First-principles data

formula; symmetry; functional; cell volume per atom [Å^3/atom]; experimental value
cubic niobium monoxide; Pm-3m; DFT (r2SCAN); 12; volume = 12.44 Å³/atom (diffraction)
orthorhombic CTaV2; Cmcm; DFT (r2SCAN); 12; -